Computed values

formula  space group  system  theory  remark  result  lab value
ordered Si0.5Ge0.5  Pmna  -  GFN1-xTB (tight binding)  without LO-TO splitting  maximum zone-center phonon frequency (no LO-TO splitting) 438 cm-1  Si0.5Ge0.5 (diamond-type random alloy, Fd-3m): highest zone-centre phonon 490 cm⁻¹ (film, 300 K, Raman scattering)
Mn2VAs12  C2/c  -  DFT (PBE)  -  unit cell dimension a 17.13 angstrom; unit-cell parameter b 6.183 angstrom; lattice parameter c 11.32 angstrom; β (conventional cell) 114.9 degrees  -
tin(II) oxide  Cmc21  P = 6 GPa  rev-vdW-DF2  -  directionally averaged hole effective mass (harmonic mean) 0.893 m_0  -
GaRhLi2  F-43m  -  DFT (PBEsol)  -  D(E) averaged from about 0.2 eV below to about 0.2 eV above E_F 0.326 states/eV per atom; average Fermi velocity 7.843 10⁵ m/s; directionally averaged bare plasma frequency 6.548 eV; ⟨ρλ⟩ (orientational average) 9.488 10⁻¹⁶ Ω m²  -
KAg2PS4  I-42m  +3% biaxial strain in the (100) plane, other dimensions held  DFT (PBEsol)  -  ε(0) 11.5  -
rock-salt yttrium monoantimonide  Fm-3m  keeping the YBi lattice  MACE-MPA-0 (machine-learned potential)  -  Hill shear modulus 31.42 GPa; Young's modulus (Voigt–Reuss–Hill average) 76.80 GPa; c11 104.9 GPa; c12 16.62 GPa; c44 24.96 GPa; polycrystalline Poisson's ratio ν (Hill average) 0.222  -
PdNiSi2  P21/m  -  DFT (PBEsol)  -  d_min(Pd–first shell) 2.430 angstrom; maximum first-shell Pd–neighbour separation r_max 2.832 angstrom  -
WTaO4  P-421m  +3% uniaxial deformation along [100]  DFT (r2SCAN)  -  average volume per atom 11.6 Å^3/atom  -
ordered In0.5Sc0.5N  P3m1  P3m1-type order, 38% pairs of dissimilar atoms  DFT (PBEsol)  doubtful: it includes the strain energy of another functional's geometry  total energy with respect to the P3m1 configuration with 25% unlike-atom pairs 8.338 meV per atom  -
Al2GaYN4  P3m1  -  DFT (PBE)  doubtful  Δn (n_e − n_o) -0.095  -
ordered In0.5Ga0.5P0.5As0.5  Pm  -  PET-OMat-S (machine-learned potential)  -  average volume per atom 25.1 Å^3/atom  -
Ni2H  R-3m  +0.5% uniaxial strain along [0001]  DFT (PBE)  -  net magnetization 0.14 μ_B/atom  -
ScCu2  I4/mmm  -  DFT (LDA)  -  D(E) averaged from about 0.2 eV below to about 0.2 eV above E_F 0.375 states/eV per atom; average Fermi velocity 5.121 10⁵ m/s  -
CdMgZn2Te4  Pmm2  +1.5% uniaxial strain along [010]  DFT (PBE)  -  maximum first-shell Cd–neighbour separation r_max 2.854 angstrom; mean ε_trans -0.440 %  -
ordered Sn0.5Ge0.5Sb2Te4  -  sheet, biaxially strained in plane by +4%  MACE-MPA-0 (machine-learned potential)  -  strain-induced change in total energy 18.09 meV per atom; mean in-plane 2D stress (positive = tensile) 2.876 N/m  -
TiZrHfN3  P3m1  +2.4% biaxial strain parallel to (0001)  LDA (VWN)  -  computed energy gap 0.00 eV  -
Al3Cu2  P-3m1  -  PET-OMat-S (machine-learned potential)  -  average volume per atom 14.9 Å^3/atom  -
CoFe2Mn  P-6m2  -  DFT (PBEsol)  doubtful  net magnetization 0.58 μ_B/atom  -
CuAsO2  P21/m  P = 4 GPa  DFT (PBE)  -  crystal density 5.685 g/cm^3; mean NN distance 1.847 angstrom; min. NN distance for Cu 1.870 angstrom  -
nickelous oxide  Fm-3m  -  rVV10  not the ground state  average volume per atom 9.6 Å^3/atom  volume 9.11 Å³/atom (diffraction)
ordered AlTe0.25Se0.25S0.5  P3m1  P = 6 GPa  DFT (LDA)  -  lowest ω_opt(Γ) (< 0 if imaginary) 42.16 cm-1  -
NbSbCl  R3m  -  PBE+D3(BJ)  doubtful  D(E) averaged from about 0.2 eV below to about 0.2 eV above E_F 0.490 states/eV per atom  -
In3Se2S  Cm  -  PET-OMAD-S+D3(BJ) (machine-learned potential)  -  average volume per atom 26.4 Å^3/atom  -
WMoTe4  P-3m1  +2% uniaxial strain along [0001], other dimensions held  rev-vdW-DF2  -  mean NN distance 2.736 angstrom; d_min(Te–first shell) 2.733 angstrom; maximum first-shell Te–neighbour separation r_max 2.739 angstrom  -